Simulation summary

HSE06 run on GaAlInB₂N₅ in #8, -2.4% biaxial strain in the (001) plane, other dimensions held finished: computed bandgap energy = 3.35 eV
PBEsol run on tantalum niobium nitride (TaNbN₂) in #25 finished: V/N = 10.6 Å³ per atom
r²SCAN run on Pb2CdSSe2 in Imm2 (remark: doubtful) finished: conduction-band effective mass = 0.23 m₀
r²SCAN run on cadmium carbodiimide in #166, -0.8% biaxial strain in the (11-20) plane finished: V/N = 13.2 Å³ per atom; vs expt.: unstrained CdCN2 (R-3m): volume 13.10 Å³/atom (diffraction)